formula; symmetry; system; method; result; lab value
Br (bromine); Cmce; -; rVV10; atomic volume 30.9 Å³/atom; volume = 31.89 Å³/atom (5 K, diffraction)
InAg; P4mm; initialized in the P4mm phase; r2SCAN meta-GGA; "lattice parameter a 3.104 Å; length of lattice vector c 12.97 Å; theoretical density 8.876 g/cc; ⟨d_NN⟩ 2.994 Å; shortest Ag–X distance (X any atom) 2.900 Å"; -